With rSCAN, we obtain for a free-standing 2D crystal of NbS2Se2Sn an average DOS within approximately ±0.2 eV of the Fermi level of 0.404 states/eV per atom. With SevenNet-l3i5 (machine-learned potential), we obtain for In3AlGaN2Sb3 (Cm) (remark: doubtful: it relaxed to a cell whose proportions differ from the given one's by over 8%) a polycrystalline shear modulus in the Voigt-Reuss-Hill approximation of 9.84 GPa and an E_Hill of 27.09 GPa. With PBEsol, we obtain for Cu4CoPtNi2 (P4/mmm) a cell volume per atom of 12 A^3/atom. With PBE, we obtain for Ba2AlVSe6 (P4/mmm) a cell volume per atom of 26 A^3/atom. Calculations on orthorhombic HfSi6Ta2 (C222) with r2SCAN+rVV10 yield a calculated band gap of 0.0 eV. Calculations on Cs2ClBr (Fm-3m) with PBE yield a calculated smallest direct gap of 5.008 eV. With PET-MAD-S 1.6 (machine-learned potential), we obtain for cubic barium titanium oxide (Pm-3m) a lowest Γ-point phonon frequency excluding acoustic modes (imaginary reported as negative) of -211.7 cm⁻¹. Calculations on orthorhombic lead metastannate (Amm2) (+2.25% (010) biaxial strain) with r2SCAN+rVV10 yield a calculated smallest direct gap of 1.985 eV. In experiments on unstrained PbSnO3 (Fd-3m), the band gap is 2.8 eV (powder, UV-vis diffuse reflectance). Calculations on orthorhombic SSe2Sn3 (Cmmm) (+3.6% shear, axes [100] and [001]) with PBEsol yield a mean nearest-neighbor separation of 2.919 Å, a shortest center-to-vertex distance in the Se coordination polyhedron of 2.938 Å and a longest center-to-vertex distance in the Se coordination polyhedron of 3.024 Å. Calculations on hexagonal Co3Rh (P-6m2) (pressurized to 20 GPa) with r2SCAN+rVV10 yield an average DOS within approximately ±0.4 eV of the Fermi level of 0.853 states/eV per atom and a highest spin magnetic moment among all atomic sites of 1.799 Bohr magnetons. Calculations on tetragonal Mn6N2PtRu (P4/mmm) (-1% (110) biaxial strain) with PBE (remark: doubtful) yield an average DOS within approximately ±0.2 eV of the Fermi level of 0.714 states/eV per atom, a spin polarization P close to the Fermi level of 12.51 %, a highest spin magnetic moment among all atomic sites of 3.180 Bohr magnetons, a strain energy per atom of 2.240 meV per atom and an average in-plane normal stress (+ tensile, − compressive) of -3.040 GPa. Calculations on antiperovskite Ca3SnO (Pm-3m) (+0.75% uniaxial strain along [001]) with PBE yield a lowest Γ-point phonon frequency excluding acoustic modes (imaginary reported as negative) of 99.27 cm⁻¹.